triclinic ordered Sn0.25Ge0.25Si0.5O2 (P1) (under biaxial strain of +1% in the (001) plane, other dimensions fixed) was studied in GGA-PBE, where its calculated smallest direct gap equals 3.092 eV.
Within r²SCAN, cubic BAs (F-43m) is found to have a bulk modulus of 143 GPa. In experiments on it, the bulk modulus is 148 GPa (zinc blende).
monoclinic ordered W0.75Mo0.25 (P2/m) was studied in r²SCAN (remark: doubtful: it includes the strain energy of another functional's geometry), where its formation energy equals 0.01 eV/atom.
Within GGA-PBE, trigonal Hg3Zn3TeS2Se3 (P31m) is found to have a volume of 26.6 Å³/atom.
Within PET-OMAD-S+D3(BJ) (machine-learned potential), monoclinic ordered In0.4Ga0.6P0.6As0.4 (Cm) (-1.5% isotropic strain within the (100) plane) is found to have a volume of 22.0 Å³/atom.
rock-salt SrSe was studied in HSE06+D3(BJ), where its calculated band gap equals 3.14 eV. Experiment gives it an optical gap of 3.73 eV (NaCl type, 300 K, absorption edge).
Within r²SCAN, monoclinic CoPt3Si4 (Pm) (+0.5% isotropic strain within the (001) plane) is found to have a calculated band gap of 0.00 eV.
tetragonal ordered In0.5Ga0.5Te (I4/mcm) (+0.8% [001] uniaxial strain) was studied in LAK, where its calculated band gap equals 0.00 eV.
Within PBE+D3(BJ), hexagonal TaWAs2Cl2 (P-6m2) (remark: without LO-TO splitting) is found to have a highest zone-center phonon frequency of 300 cm-1.
Within DFT-LDA, CaZnO2 (P3m1) (-4.5% biaxial strain in the (11-20) plane, other dimensions held) is found to have a mean distance to the nearest neighbour of 1.955 Å, a shortest distance from Zn to its first shell of neighbours of 1.884 Å and a longest distance from Zn to its first shell of neighbours of 1.995 Å.
Within HSE06@PBE, a 2D slab of SnBi2Te4 is found to have a calculated band gap of 1.01 eV.
cubic Ag3CdNiSe4 (P-43m) was studied in GGA-PBE, where its lattice constant a equals 6.114 Å, its density equals 5.888 g/cm³ and its mean distance to the nearest neighbour equals 2.566 Å.